Au [Im-3m] was studied in TPSS, where its mean atomic volume equals 17.5 Å^3/atom. Experimentally, Au (Fm-3m) has a volume of 16.88 Å³/atom (293 K, diffraction).